Simulation summary

| Formula | Symmetry | System | Functional | Remark | Result | experiment |
|---|---|---|---|---|---|---|
| beta-silicon nitride | P6$_3$/m | Rh$_{Si}$, +1 charge state, 1 × 10²⁰ defects per cm³, excluding scattering by free carriers, isotropic average | r2SCAN + T-matrix and Boltzmann transport | this method missed its lab check on dopants that give free carriers; the defect's scattering is probably a little low; may not be converged in the phonon mesh; this method makes the pure crystal's conductivity far too high | lattice thermal conductivity κ$_L$ at 300 K including only the force-constant perturbation of the defect 87.5 W/(m·K) | - |
| bare Ir(111) surface | - | ordered monolayer of the phosphonic acid C12H27O3P (R-PO(OH)2 → RPO3* + H2, R = dodecyl), molecular coverage 4.49 nm⁻², 2 per periodic cell | BEEF-vdW on rev-vdW-DF2 geometries | this kind of calculation missed its lab check; such changes were mostly too negative | work-function modification Δϕ due to the coating -1.62 eV | - |
| Pt | Fm-3m | (301) surface, unreconstructed, vicinal to (100) | RPBE on rescaled PBEsol geometries | not checked against measurements | surface energy σ 1.63 J/m2 | Pt (Fm-3m): mean surface energy 2.49 J/m² (by extrapolating the liquid's surface tension to 0 K) |
| cubic gallium antimonide | - | Cl hopping between interstitial positions, path: the lowest for long-range travel, charge -1 | r2SCAN | a rival form or path lies close; not checked against measurements | ΔV$_m$ (> 0 if the migration barrier rises under compression) -0.1 Å³; slope of migration energy vs. tensile biaxial strain in the (001) plane 0 meV/%; minimum strain derivative of the migration barrier over orientations, uniaxial stress along [110] (tensile strain positive) -51 meV/%; maximum strain derivative of the migration barrier over orientations, uniaxial stress along [110] (tensile strain positive) 51 meV/% | - |
| W_i in amorphous Al$_3$O$_3$N | - | defect charge +1, energetically preferred site of each cell, arithmetic mean over cells | r2SCAN | this method missed its lab check; a learned potential made the glass | nearest-neighbor distance of W 2.04 angstrom | - |
| a single Bi adatom on W(110), with half a layer of O in threefold hollows (2×1) | - | unreacted with the surface | RPBE | the same calculation in r2SCAN+rVV10 missed its lab check | binding energy relative to the free atom (positive = bound) 2.33 eV | - |
| OH-terminated m-HfO$_2$($\bar{1}$11) (terminal OH: 2.3 nm⁻², bridging OH: 2.3 nm⁻²) | - | surface O atom (bonded to H and Hf, and to In of the adsorbate; 0.1 Å above the adsorbate-free surface's top heavy atom) beside the adsorbed product of the step O-H* + InMe3 → O-InMe2* + CH4, 0.76 nm⁻² coverage | r2SCAN on r2SCAN+rVV10 geometries | the product may have lower forms | Bader atomic charge q(O) in the electronic ground state -1.29 e; O Bader charge (core-hole state, incl. hole charge) -0.82 e | - |
| a-SiO$_2$ (4.1 OH/nm²) | - | reaction O-H* + O-Nb(NtBu)(NEt2)2* → (O)2Nb(NtBu)(NEt2)* + HNEt2 (later ligand exchange; following O-H* + Nb(NtBu)(NEt2)3 → O-Nb(NtBu)(NEt2)2* + HNEt2; the grafted Nb is bonded to one O of the surface), calculated in a cell of 1.45 square nanometers | r2SCAN+rVV10 | this method missed its lab check on barriers; may be largely strain; one patch of a glass that a learned potential made | activation energy measured from the first image of the path 0.33 eV; transition-state energy relative to the adsorbed products 0.64 eV; overall barrier E$_b$ (biggest climb from any state to a downstream state, up to and including desorption) 0.59 eV | - |
| near-interface V_O, SiO$_2$ on Si-strained Si$_{0.75}$Ge$_{0.25}$(001) | - | 5.7 Å into the amorphous SiO2 from interface 1, total charge 0, reaction: Si-Si + HCl → Si-Cl + H-Si | RPBE | one path at one site in one model; an end point may not be fully relaxed; may include a change elsewhere in the stack; more than one step, with one saddle converged; not checked against measurements | activation energy of the reverse reaction 2.34 eV | - |
| 3C-silicon carbide | F$\bar{4}$3m | V$_{C}$-P$_{Si}$, 3C polytype, charge +2, spin 1/2, about C3v symmetry, nucleus: P with 3 C at 1.82 Å, part of the defect and with the most spin | r2SCAN on HSE06 geometries | - | site spin magnetisation (Voronoi-cell integration) 0.335 electrons | - |
| (0001) surface of AlN with three fluorine atoms for every four outermost aluminum atoms | - | surface Al atom (bonded to 3 N, and to C of the adsorbate; 1.7 Å below the adsorbate-free surface's top heavy atom) beside intact adsorbed AlMe2Cl, 1.00 nm⁻² coverage | r2SCAN ΔSCF on r2SCAN+rVV10 geometries | its lab check passed, but had no case like this; the slab has an unscreened polarization field; the slab's own field lowers the top's lines by roughly 0.55 eV against the substrate's; at best metastable, as a reacted form is lower; a bond of the surface opens | Al 2p3/2 relative binding energy (substrate line set to zero) 0.03 eV; initial-state part of BE(Al 2p3/2) − BE(substrate Al 2p3/2) -0.04 eV | - |
| La$_2$Si$_2$O$_7$ with an amorphous structure | - | reaction Si-O + HF → Si-F + H-O of one molecule with one Si-O bond, averaged over 2 representative bonds | PBE0-D3(BJ) on r2SCAN+rVV10 geometries | barely checked against measurements; a learned potential made the glass; probably about 0.2 eV too low, to judge by coupled cluster on molecules; the search is unsure in glasses with a metal; many such bonds gave no path; the molecule may have easier ways to react; at some sites the attacked bond doesn't fully break; includes the molecule's move from another atom, where it may react more easily | E$_{act}$ with respect to the molecule's most favorable state next to the bond 0.94 eV | - |
| MnCl2(10-14) | - | reaction Mn* + 2 Cl* + H(Me2amd)(g) → Mn vacancy + MnCl(Me2amd)(g) + HCl(g) (Me2amd = N,N'-dimethylacetamidinate) at a top Mn atom (originally bonded to 5 Cl), 1.58 nm² cell | RPBE//r2SCAN+rVV10 | r2SCAN+rVV10 missed its lab check on which materials etch | ΔE$_{overall}$ per atom removed 1.57 eV | - |
| amorphous indium zinc oxide with an atomic In:Zn ratio of 5:1 | - | H atom (of a hydroxyl; nearest O at 1.005 and 1.56 Å; its O has Zn at 1.91 Å (which has 5 O), In at 2.10 Å (5 O)) at interstitial H (charge -1; as a hydroxyl; nearest metals Zn at 2.3 Å, Zn at 2.6 Å, In at 2.7 Å, In at 2.7 Å and In at 3.0 Å) | r2SCAN | such values missed their lab check, which had only other elements; a learned potential made the glass; it may ionize in a larger cell; metals trap two of the electrons, and in HSE06 such forms are almost never as stable as charge +1; includes a lasting rearrangement of the glass | ²H quadrupole coupling constant C_Q 0.175 MHz; EFG tensor asymmetry 0.12 | - |
| titanium diboride (TiB$_2$) | P6/mmm | Fe$_{Ti}$ | RPBE on r2SCAN geometries | not checked against measurements; may not be converged with the cell's size | defect formation energy of dissolved Fe, chemical potentials fixed by bulk Fe and bulk Ti 3.50 eV | - |
| calcium fluoride (CaF$_2$) | Fm$\bar{3}$m | Ba$_{Ca}$, each chemical potential set to the energy per atom of the pure element | rev-vdW-DF2 with HSE06 band edges | not checked against measurements | defect formation energy at mid-gap 1.02 eV; favored charge state for the Fermi level at the gap center 0.00 e | - |
| the reaction Ti(N(CH3)2)2Cl2* + H* → Ti(N(CH3)2)2Cl* + HCl* on Si-terminated C54-TiSi2(111) precovered with 13.9 H per nm² | - | 1.36 nm² cell | rev-vdW-DF2 | the barrier may be too high, as the path starts above the reactants' lowest state; the surface itself rearranges; the layer rearranges into a higher form than its reference, and a lower one may exist; may include a further rebuilding of the surface | Ti–Cl distance in the transition state, breaking bond 3.20 angstrom; Cl···H distance in the TS geometry (bond making) 1.35 angstrom; abs(ν$_{imag}$) at the TS, rigid slab 73 cm⁻¹; q$_{ads}$(TS), net Bader charge 0.39 e; zero-point energy correction to the forward activation energy -0.05 eV | - |
| gas-phase abstraction Ni(N,N,N',N'-tetramethylethylenediamine)Cl$_2$ + NH$_2$ → Ni(CH$_3$N(CH$_2$)CH$_2$CH$_2$N(CH$_3$)CH$_3$)Cl$_2$ + NH$_3$ | - | tmeda: tetramethylethylenediamine | ωB97X-D3(BJ) | - | new N–H bond length in the second product 1.01 angstrom; BO_Mayer(N–H) of the new bond in product 2 1.00; q(N) (Hirshfeld, second product) -0.33 e | - |
| adsorbed COOH on Ru(0001) bearing 1.3 preadsorbed 1,1,1,5,5,5-hexafluoroacetylacetonate (hfac) groups per nm² | - | 1.59 nm² cell, hfac: hexafluoroacetylacetonate | optB88-vdW//rev-vdW-DF2 | the same calculation in rev-vdW-DF2 missed its lab check on clean surfaces; the clean surface's cell may differ in width | coverage-induced change in adsorption energy from the clean surface (positive if weaker) -0.12 eV | - |
| MoOCl$_4$* dissociation into MoOCl$_3$* and Cl* on the Si-terminated (112) surface of tetragonal MoSi$_2$ with 7.3 preadsorbed H atoms per nm² | - | 1.24 nm² of surface per periodic cell | optB88-vdW//rev-vdW-DF2 | the same calculation in rev-vdW-DF2 missed its lab check on clean surfaces' barriers; the saddle has no imaginary mode on a rigid slab; the surface itself rearranges; the layer rearranges into a higher form than its reference, and a lower one may exist | transition-state energy relative to that on the clean surface, both referenced to the gas phase 0.74 eV | - |
| zircon-type hafnium silicate | - | N$_{O}$-F$_{O}$, most favourable atomic arrangement for each defect charge | DD-r2SCAN | its two charges lie on unlike sites or axes; not checked against measurements | E(+1/0) - E$_{VBM}$ 3.00 eV; linear pressure coefficient of ε(+1/0) − E$_{VBM}$ -5 meV/GPa; pressure dependence of the (+1/0) level depth below E$_C$, d(E$_C$ − E$_T$)/dP 29 meV/GPa | - |
| aqueous conversion of [Ce(C4H4O4)(H2O)8]⁺ (capped square antiprismatic, doublet, ligand bound by 1 carboxyl O) to [Ce(C4H4O4)(H2O)6]⁺ (dodecahedral, doublet, ligand bound by 2 carboxyl O) | - | balanced by liquid water; ligand, in any protonation state: succinate | LC-ωPBE-D3(BJ)/SMD//B3LYP-D4 with no outer waters | not checked against measurements | standard Gibbs free energy change at 25 °C -9.0 kJ mol⁻¹ | - |
| amorphous ZrO$_2$/amorphous Al$_2$O$_3$ heterostructure | - | O atom (bonded to 3 Al at 1.78 to 1.84 Å; 3.4 Å from the defect's centre; 4.6 Å into the amorphous Al2O3 from the other interface) at an O vacancy (charge +2; 5.2 Å into the amorphous Al2O3 from the interface) in a stack | PBEsol ΔSCF on HSE06 geometries | atoms' shifts narrowly missed their lab check; one small model of the interface; includes a wider rearrangement of the stack; includes this model's interface dipole | O 1s XPS peak shift toward higher binding energy from the average position inside the amorphous ZrO$_2$ before the defect is introduced 1.98 eV; initial-state O 1s CLS vs. the mean line of the defect-free a-ZrO$_2$ interior 0.76 eV; core-hole relaxation contribution to the O 1s chemical shift vs. the defect-free a-ZrO$_2$ interior average 1.22 eV | - |
| polar orthorhombic (Pca21) Hf0.5Zr0.5O2 | - | (101) film at +2% biaxial strain, one quasi-random Hf16Zr16O64 cell, uniform polarization reversal with oxygen crossing the cation planes, through Pbcm | HSE06 on r2SCAN+rVV10 geometries | - | calculated VBM–CBM gap (at the transition state) 5.55 eV | - |
| intermediate in the aqueous cleavage of the Si-O bond of Si(OH)2F-OH by HO2⁻ (keeping its O-O bond) | - | 3 further explicit waters, etchant at 1 mol/L, associative path; at this point: adduct | B3LYP-D4/C-PCM | - | Si(central)–O(leaving) bond length 1.680 angstrom | - |
| CaTiO$_3$ in the perovskite structure with 4 Sr and 4 Zr substituting for Ca and Ti, respectively, per 8 f.u. | - | one SQS realization, zero-stress geometry, s.g. P1, a ≤ b ≤ c in pseudocubic notation | LDA | not checked against measurements | a 3.896 angstrom; b-axis length 3.920 angstrom; c 3.956 angstrom; V$_{cell}$/Z 60.42 Å³ | - |
| oxalic acid cleavage of the Sn-O bond in Sn(OH)$_3$-OSn(OH)$_3$, a cluster model of SnO$_2$, in aqueous solution | - | with 3 extra explicit water molecules and 1 M etchant, route where the new group first attaches to the metal | ωB97M-V/C-PCM//B3LYP-D4 | this method missed its lab check; no saddle was found, so a constrained structure stands in for it; includes the metal's uptake of water; the metal may hold too few waters; forms with a further bridge, which can be much lower, were left out | free energy of the third transition state (Sn-O bond breaking) with respect to the isolated reactants at 25 °C -101.2 kJ mol⁻¹ | - |
| N$_2$H$_4$ on the fully Si–Cl terminated Si(111) surface | - | coverage 0.87 × 10¹⁴ cm⁻², molecular state | HSE06-D3//r2SCAN+rVV10 | not checked against measurements | E$_{ad}$ (negative values indicate attraction to the surface) -0.20 eV | - |
| amorphous In-Ga-Zn oxide (In:Ga:Zn = 2:1:1) | - | O atom (bonded to 3 In and 1 Zn; 3.29 Å from the defect) at interstitial H (charge +1; as a hydroxyl; nearest metals Zn at 2.5 Å, In at 2.5 Å, Ga at 2.7 Å, In at 2.7 Å and In at 2.9 Å) | r2SCAN | not checked against measurements; a learned potential made the glass; includes a lasting rearrangement of the glass; without the cell's charged background, about 0.2 eV higher per unit of positive charge; with the core hole its sign may differ | initial-state O 1s core-level shift (CLS) from the mean O binding energy in the defect-free film -0.01 eV; initial-state ΔBE(O 1s) vs. the same atom without the defect -0.03 eV | - |
| cubic gallium arsenide | - | V$_{Ga}$-Se$_{As}$, charge 0, spin 1, about Cs symmetry, nucleus: Ga with 4 As at 2.44 to 2.47 Å, 2.44 Å from the atom with the most spin, mean of 2 alike | HSE06 | the ground state is unsure | site spin magnetisation (Voronoi-cell integration) 0.012 electrons; local s-channel spin population (PAW-sphere projection) -0.003 electrons; p-orbital spin population in the atom's PAW sphere 0.003 electrons; N$_d$↑ − N$_d$↓ in the atom's PAW sphere 0.007 electrons | - |
| Ge-O bond breaking by HF(aq) plus H$_3$O⁺(aq) in GeO$_2$ modeled as a Ge(OGeH$_3$)(OH)$_2$-OGeH$_3$ cluster | - | associative mechanism, 3 additional explicit waters, preformed etchant complex at 1 mol/L | r2SCAN-D4/SMD//B3LYP-D4 | this method missed its lab check; the change with temperature is unreliable | decadic logarithm of the Eyring–Polanyi rate per bond in s⁻¹ at 80 °C with the pre-formed etchant complex at 1 mol dm⁻³ 7.1 | - |
| H-covered AlN(000-1) | - | neutral P atom on N's site, H on three top atoms in four, 1.00 nm² cell | r2SCAN+rVV10 | includes a rearrangement of the surface | Bader charge of the P atom (in the top atomic layer (a covered site)) -1.10 e; Bader charge of the P atom (in the top atomic layer (a threefold site)) -2.25 e; Bader atomic charge of P in layer 3 -2.35 e; net Bader charge of the phosphorus atom in the fifth atomic layer -2.35 e | - |